DFT results

LAK predicts that platinum monosilicide in Pm-3m has an average DOS within approximately ±0.2 eV of the Fermi level of 0.298 states/eV per atom and a mean Fermi speed of 11.14 10⁵ m/s.

PET-MAD-S 1.6 (machine-learned potential) predicts that IrLaBa in P3m1 has an elastic stiffness constant C44 of 12.31 GPa, a ν_VRH of 0.309, a longitudinal sound velocity vl (polycrystalline) of 2.624 km s⁻¹, a polycrystalline shear wave velocity of 1.378 km s⁻¹ and a Debye temperature ΘD from the average sound velocity of 136.1 K.

r²SCAN-L predicts that AlZr2N3 in Immm has a calculated energy band gap of 0.00 eV.

HSE06+D3(BJ) predicts that Ge2STeSe2 in Cm has an electron band mass of 0.40 m_e.

r²SCAN+D3(BJ) gives Rb2P5N in Fmmm (remark: doubtful: the cell and its end members may not have kept one structure) a mixing enthalpy with respect to I4/mcm RbN3 and I4/mcm RbP3 of 12.81 meV atom⁻¹.

MACE-MPA-0 (machine-learned potential) predicts that Hf2YN3 in P-3m1 has an elastic stiffness constant C44 of 138.3 GPa, a ν_VRH of 0.261, a longitudinal sound velocity vl (polycrystalline) of 6.071 km s⁻¹, a polycrystalline shear wave velocity of 3.455 km s⁻¹ and a Debye temperature ΘD from the average sound velocity of 492.9 K.

GLLB-SC gives CaBaPI in R3m (remark: doubtful) a mh* (harmonic average over directions) of 1.044 m_e.

HSE06 hybrid DFT predicts that BeOsSi in I4mm has a calculated energy band gap of 1.22 eV.

rev-vdW-DF2 predicts that Zr4Sc in I4/m has an atomic volume of 22.7 Å³ per atom.

SG4 predicts that Ti5Te in Cmmm (remark: without LO-TO splitting) has an ω_max(Γ) of 273 cm^-1.

DFT-LDA predicts that AlAgZr2 in P4/mmm (+1.5% uniaxial strain along [110]) (remark: doubtful: the average over energy may be far from the value at the Fermi level itself, and can even change the other way) has an average DOS within approximately ±0.2 eV of the Fermi level of 0.752 states/eV per atom.

r2SCAN meta-GGA gives caesium tetrafluoroaluminate in P4/mmm a lowest Γ-point phonon frequency excluding acoustic modes (imaginary reported as negative) of 87.08 cm^-1.

r2SCAN meta-GGA gives In3NaP2Te2 in P-4m2 a formation enthalpy of -0.53 eV per atom.

AM05 predicts that AlW in P4/mmm has an atomic volume of 15.2 Å³ per atom.

r2SCAN meta-GGA gives Y3ScO6 in R-3 (remark: without LO-TO splitting) an ω_max(Γ) of 636 cm^-1.

DFT (PBEsol) predicts that NiPtCoMn in Pmmm (+1.5% biaxial strain in the (001) plane) has a lowest Γ-point phonon frequency excluding acoustic modes (imaginary reported as negative) of 157.4 cm^-1.

BLYP predicts that CdMgBa in P-6m2 (on the lattice of BaMgAg) (remark: without LO-TO splitting) has an ω_max(Γ) of 211 cm^-1.

r2SCAN meta-GGA predicts that Cu2MgO3 in Pmmn has a unit-cell edge length a of 4.021 Å, a lattice parameter b of 9.352 Å, a lattice constant c of 3.179 Å, a density of 5.540 g/cc and an average nearest-neighbor distance of 1.928 Å. Measurements on it find a = 4, b = 9.35, c = 3.19 Å (diffraction, on the paper's own axes).

r2SCAN meta-GGA gives Fe3Ni3Zn2C2 in Fmmm a density of 7.657 g/cc, an average nearest-neighbor distance of 2.041 Å, a unit-cell edge length a of 7.548 Å, a lattice parameter b of 7.548 Å, a lattice constant c of 7.590 Å and a mean separation ⟨d⟩ between iron and its 2 closest neighbors of 1.901 Å.

r2SCAN meta-GGA gives Sn4Co in Ccce (on the lattice of AuSn4) (remark: doubtful) an average DOS within approximately ±0.2 eV of the Fermi level of 0.633 states/eV per atom.

DFT-LDA predicts that PbSi3C3Sn in Pm (on the lattice of GeSi3C3Sn) has an average DOS within approximately ±0.2 eV of the Fermi level of 0.198 states/eV per atom.

DFT (PBEsol) predicts that Mg2Zn3Te5 in I4/mmm has an average DOS within approximately ±0.2 eV of the Fermi level of 0.363 states/eV per atom.

WC gives SnZn4AuCuLa2Ge in Amm2 (remark: doubtful: it includes the strain energy of another functional's geometry) a formation enthalpy of -0.47 eV per atom.

r2SCAN meta-GGA predicts that Al2SbAs in P4/mmm (remark: doubtful: the cell and its end members may not have kept one structure) has a mixing enthalpy with respect to Fm-3m AlAs and Fm-3m AlSb of 71.02 meV atom⁻¹.